DFT results

[DFT-LDA] GeSb2Te4 (GST124) in R3m, sheet, 1 layer (remark: doubtful): electron affinity χ = 4.91 eV
[DFT-LDA] CdS (cadmium sulfide) in P63/mmc, (10-10) facet, 6.6 Å film: electron affinity χ = 5.01 eV; vs lab value: CdS (P63mc): electron affinity = 4.8 eV (single crystal, photoemission)
[DFT (PBEsol)] Cs2PdI6 in I4/mmm, (100) surface, 13.8 Å film: electron affinity χ = 5.26 eV
[RPBE] TlBiTe2 (thallium bismuth telluride) in R-3m, (10-10) facet, 5.3 Å film: electron affinity χ = 4.42 eV
[r2SCAN+D4] alpha-MgH2 in P42/mnm, (001) surface, 13.5 Å film: electron affinity χ = 1.67 eV
[DFT (PBE)] TiVO4 in Cmmm, (010) facet, 6.6 Å film: electron affinity χ = 5.22 eV
[hybrid DFT (HSE06)] CaCd2P2 in P-3m1, (11-20) surface, 8.5 Å film: electron affinity χ = 3.26 eV
[DFT (PBE)] Li2ZnSi3 in P3m1, (11-20) facet, 4.1 Å film: electron affinity χ = 3.64 eV
[DFT (PBEsol)] PbSb2O6-type strontium metaantimonate, (10-11) facet, 10.5 Å film: electron affinity χ = 4.74 eV
[DFT (PBEsol)] MgHgZnS3 in P3m1, (11-20) facet, 7.9 Å film: electron affinity χ = 4.20 eV
[DFT-LDA] Sb4SSeTe4 in Cm, sheet, 2 layers (remark: doubtful): electron affinity χ = 5.25 eV
[DFT-LDA] MgPbSeTe in R3m, (11-20) facet, 4.3 Å film: electron affinity χ = 3.58 eV
[DFT-LDA] Hg3SeTe2 in P3m1, (11-20) facet, 6.8 Å film: electron affinity χ = 4.09 eV
[PBE+D3(BJ)] wurtzite magnesium selenide in P63mc, (10-10) facet, 18.3 Å film: electron affinity χ = 3.59 eV
[rev-vdW-DF2] SnPtS2Se2 in C2/m, sheet, 2 layers: electron affinity χ = 5.17 eV
[DFT (PBEsol)] MoSeTe in P-3m1, sheet, 2 layers: electron affinity χ = 4.42 eV
[DFT (PBEsol)] HfGeO4 (hafnium germanate) in P2/c, (001) facet, 9.9 Å film: electron affinity χ = 3.15 eV
[HSE06@PBE] SnSiO4 in Cmmm, (010) facet, 13.0 Å film: electron affinity χ = 5.57 eV
[PBE+D3(BJ)] MoSTe in P3m1, sheet, 1 layer (remark: doubtful): electron affinity χ = 4.76 eV
[AM05] Al6As5P in P31m, (10-10) surface, 6.0 Å film: electron affinity χ = 4.43 eV
[DFT (PBE)] diamond-cubic germanium, (001) facet, 14.4 Å film, hydrogen-capped: electron affinity χ = 4.04 eV
[hybrid DFT (HSE06)] Mo4SeS3Te4, sheet (remark: doubtful): electron affinity χ = 3.30 eV
[PBE0@PBE] Ga3AlAs4 in P3m1, (11-20) facet, 6.1 Å film: electron affinity χ = 3.93 eV
[DFT (PBEsol)] GeSi2N4 in P21/m, (010) facet, 7.4 Å film: electron affinity χ = 4.89 eV